First-principles data

According to DFT (PBEsol), InBr3 (space group C2/m) has a volume of 32.6 Å3/atom. In the lab, InBr3 (C2/m) shows a volume of 30.33 Å³/atom (diffraction).
At the optB88-vdW level, monoclinic Li2In2GeSe6 (space group Cc, no. 9) shows an a-axis length of 12.856 Å, a cell length b of 7.496 Å, a unit cell dimension c of 12.827 Å and a β angle of 110.25 °. Experimentally, it has a = 12.723, b = 7.453, c = 12.67 Å (single crystal, 296 K, single-crystal diffraction, on the paper's own axes).
At the DFT (PBEsol) level, rock-salt LaP (space group Fm-3m) shows a formation enthalpy of -1.56 eV atom⁻¹. In experiments on LaP (Fm-3m), the formation enthalpy is -72.2 kcal/mol (NaCl type).
At the revPBE+D3 level, zircon-type YVO4 shows an a-axis length of 7.137 Å and a unit cell dimension c of 6.304 Å. Experiment gives it a = 7.12, c = 6.29 Å (zircon).
At the DFT-LDA level, SmScO3 (space group Pnma) shows an elastic stiffness c33 of 308 GPa, an elastic stiffness c44 of 88.7 GPa and an elastic stiffness c66 of 110 GPa.
According to vdW-DF-cx, cubic perovskite CaTiO3 has an a-axis length of 3.848 Å. When CaTiO3 (Pm-3m) is measured, a = 3.897 Å (cubic perovskite, high-temperature phase, above about 1400 C).
At the r2SCAN+D4 level, triclinic CuWO4 (remark: in its own antiferromagnetic order) shows a total magnetic moment per atom of 0.00 Bohr magnetons per atom.
According to DFT (PBE), tetragonal HfAu2 (space group I4/mmm, no. 139) has an a-axis length of 3.579 Å and a unit cell dimension c of 8.787 Å. In the lab, it shows a = 3.52 Å (MoSi2 type).
At the r2SCAN meta-GGA level, rock salt TbN shows a volume of 15.0 Å3/atom. As measured, it has a volume of 15.01 Å³/atom (diffraction).
According to DD-r2SCANH with spin-orbit coupling, monazite-type SrSeO4 (structure from r2SCAN relaxation) has a theoretical smallest direct band-gap energy Eg,dir of 8.18 eV.
According to PBE0, Zr2Ag (space group I4/mmm) has a volume of 21.4 Å3/atom. As measured, it has a volume of 21.08 Å³/atom (diffraction).
At the optB86b-vdW level, monoclinic K3GdF6 (space group P21/c, no. 14) shows a volume of 18.9 Å3/atom.
According to MS2, monoclinic SbTeI (space group C2/m, no. 12) has an a-axis length of 14.344 Å, a cell length b of 4.238 Å, a unit cell dimension c of 9.442 Å and a β angle of 130.56 °. Measurements on SbTeI (C2/m) find a = 13.698, b = 4.229, c = 9.191 Å (monoclinic, single crystal, single-crystal XRD, on the paper's own axes).
At the r2SCAN+D4 level, Sm-211 (BaSm2CuO5) (remark: 4f levels left out) shows a theoretical energy gap of 1.56 eV.
According to r2SCAN meta-GGA, full-Heusler Pd2TiSn has a volume of 16.6 Å3/atom.
At the DFT-LDA level, B33 ZrPt shows a volume of 18.3 Å3/atom. In the lab, ZrPt (Pm-3m) shows a volume of 18.13 Å³/atom (diffraction).
At the vdW-DF3-opt2 level, Heusler Ni2NbGa (space group Fm-3m) shows a volume of 13.2 Å3/atom.
According to PBE+D3, orthorhombic NaOsO3 (space group Pnma, no. 62) has an isotropic modulus of rigidity of 92.3 GPa, an isotropic modulus of elasticity E of 232 GPa, a ν (polycrystalline) of 0.256, an elastic stiffness c11 of 279 GPa, an elastic stiffness c12 of 70.2 GPa and an elastic stiffness c13 of 143 GPa.
At the HSE06 hybrid DFT level, orthorhombic K3Cu3Th2S7 (space group Cmcm, no. 63) shows a formation enthalpy of -1.50 eV atom⁻¹.
At the PBE+D3 level, K2AgVS4 (space group Fddd) shows a volume of 24.9 Å3/atom. Experimentally, it has a volume of 26.18 Å³/atom (diffraction).
At the revPBE+D3 level, B1 LiH shows a low-frequency dielectric constant of 11.7. As measured, LiH (Fm-3m) has a static permittivity of 12.9 (298 K, 7Li isotope).
At the vdW-DF-cx level, linnaeite (Co3S4) shows a formation enthalpy of -0.55 eV atom⁻¹. When it is measured, the formation enthalpy is -360 kJ/mol, or -0.53 eV/atom (298 K, thermochemical tables).
At the DFT-LDA level, β-Na2S2 shows a volume of 20.4 Å3/atom. In the lab, Na2S2 (R-3m) shows a volume of 26.23 Å³/atom (diffraction).
According to DFT (PBEsol), Tb3Fe5O12 (space group Ia-3d) has a bulk modulus B0 of 163 GPa.
According to r2SCANh, Ru2TiSi (space group Fm-3m) has an a-axis length of 5.941 Å. As measured, it has a = 5.96 Å (L2_1, powder, XRD Rietveld refinement).
According to vdW-DF3-opt2, monoclinic WCl4 (space group C2/m, no. 12) has a formation enthalpy of -1.06 eV atom⁻¹. Experimentally, it has a formation enthalpy of -443 kJ/mol (298 K).
According to HSE06+D3, orthorhombic CoB (space group Pnma, no. 62) has a formation enthalpy of -0.11 eV atom⁻¹.
According to DFT (PBE), tetragonal CsPb2Br5 (space group I4/mcm) has an a-axis length of 8.606 Å and a unit cell dimension c of 16.064 Å. Measurements on it find a = 8.476, c = 15.197 Å (powder XRD).
At the DFT (PBEsol) level, cubic EuO (space group Fm-3m, no. 225) shows a total magnetic moment per atom of 3.45 Bohr magnetons per atom. In the lab, EuO (Fm-3m) shows a saturation moment per atom of 3.38 μB (NaCl type, 4.2 K, magnetization).
According to AM05, monoclinic Ga4SnSe7 (space group Pc, no. 7) has a formation enthalpy of -0.56 eV atom⁻¹.
At the r2SCAN meta-GGA level, tetragonal Sc2Co (space group I4/mcm, no. 140) shows a spin magnetic moment μS on the cobalt atom of 0.00 Bohr magnetons.
According to RPBE, cubic Fe2MnGa (space group Fm-3m, no. 225) (remark: in its own antiferromagnetic order) has a total magnetic moment per atom of 0.00 Bohr magnetons per atom.